{"compound": "SrCaIr4Ge4", "space_group": "Cmmm", "method": "GGA-PBEsol", "volume [Å³ per atom]": 18.1}
{"compound": "Hf₄NbMo intermetallic", "space_group": "Cmmm", "method": "r²SCAN+D3(BJ)-ATM", "volume [Å³ per atom]": 20.1}
{"compound": "magnesium mercury zinc telluride (MgHg₂Zn₃Te₆)", "space_group": "P3m1", "system": "ε_[0001] = -2.4%, uniaxial", "method": "GGA-PBEsol", "volume [Å³ per atom]": 30.6}
{"compound": "FrRuCl₂F₄", "space_group": "P1̄", "method": "r²SCAN", "remark": "not the ground state", "volume [Å³ per atom]": 22.5}
{"compound": "Al₂O₃ (alumina)", "space_group": "R3m", "system": "(0001) biaxial strain, ε = +1.5%", "method": "rigid-ion Morse (force field)", "volume [Å³ per atom]": 9.0, "experiment": "unstrained Al2O3 (R-3c): volume 8.49 Å³/atom (diffraction)"}
{"compound": "Ga5N2As3", "space_group": "R3m", "system": "at 12 GPa", "method": "PBE0+SOC", "volume [Å³ per atom]": 16.2}
{"compound": "γ-germanium nitride", "system": "pressure: 10 GPa", "method": "GGA-PBEsol", "volume [Å³ per atom]": 9.6}
{"compound": "Ba₂Ag₂SeTeF₂", "space_group": "P4mm", "system": "(100) biaxial strain, ε = -1.5%", "method": "PBEsol+D3(BJ)", "volume [Å³ per atom]": 21.2}
{"compound": "Si3C", "space_group": "R-3m", "method": "GFN1-xTB (tight binding)", "volume [Å³ per atom]": 16.3}
{"compound": "Ca₂AuO₂Br", "space_group": "R3̄m", "method": "MACE-MPA-0 (machine-learned potential)", "volume [Å³ per atom]": 20.4}
{"compound": "sodium lanthanum tantalum oxide (NaLa₂TaO₆)", "space_group": "P2₁/c", "system": "(010) biaxial strain, ε = -0.8%", "method": "SG4", "volume [Å³ per atom]": 13.6}
{"compound": "zirconium hafnium copper nitride (ZrHf₂CuN)", "space_group": "P4/mmm", "method": "HSE", "volume [Å³ per atom]": 16.8}
{"compound": "titanium niobium gallium carbide (TiNbGaC)", "space_group": "P6₃mc", "method": "r²SCAN+SOC", "volume [Å³ per atom]": 14.0}
{"compound": "Ga₂NAs", "space_group": "R3m", "method": "GGA-PBEsol", "volume [Å³ per atom]": 16.6}
{"compound": "Ba2Zn2SiSn", "space_group": "P-6m2", "method": "HSE", "volume [Å³ per atom]": 29.6}
{"compound": "HgZn₅S₄Te₂", "space_group": "Cm", "method": "r²SCAN+rVV10", "volume [Å³ per atom]": 23.1}